Calculated properties

OsSb2 in Pnnm was studied in rVV10, where its lattice constant a equals 6.074 Å, its lattice constant b equals 6.844 Å and its lattice constant c equals 3.299 Å. Experimentally, OsSb2 (Pnnm) has a = 5.941, b = 6.687, c = 3.211 Å (diffraction, on the paper's own axes). Within SCAN, Pb3Bi2S6 in Cmcm is found to have a lattice constant a of 4.102 Å, a lattice constant b of 13.490 Å and a lattice constant c of 20.767 Å. Experimentally, it has a = 4.09, b = 13.58, c = 20.51 Å (diffraction, on the paper's own axes). Within AM05, Na2ZnGe2S6 in Cc, No. 9 (remark: it relaxed far from the starting structure) is found to have a lattice constant a of 7.490 Å, a lattice constant b of 12.424 Å, a lattice constant c of 11.681 Å and a cell angle β of 103.48 degrees. spinel ZnCr2Se4 was studied in SCAN, where its lattice constant a equals 10.508 Å. Experimentally, it has a = 10.497 Å (spinel). H4B2O4 (bis-boronic acid) in P2_1/c, No. 14 was studied in MS2, where its lattice constant a equals 7.743 Å, its lattice constant b equals 7.709 Å, its lattice constant c equals 7.350 Å and its cell angle β equals 118.63 degrees. MnBr2 in P-3m1 was studied in r2SCAN+D4, where its lattice constant a equals 3.842 Å and its lattice constant c equals 6.312 Å. Experimentally, it has a = 3.868 Å (CdI2 type). Fe4O5 in Cmcm, No. 63 was studied in HSE06+D3 (remark: D3 may have made this false), where its lattice constant a equals 2.849 Å, its lattice constant b equals 9.826 Å and its lattice constant c equals 12.476 Å. As measured, it has a = 2.892, b = 9.798, c = 12.583 Å (Fe4O5-I, CaFe3O5-type orthorhombic, single crystal, 293 K, single-crystal XRD, on the paper's own axes). La3CuO2S3 in Pnma, No. 62 was studied in PBE, where its lattice constant a equals 14.088 Å, its lattice constant b equals 3.944 Å and its lattice constant c equals 12.582 Å. When it is measured, a = 14.032, b = 3.934, c = 12.521 Å (diffraction, on the paper's own axes).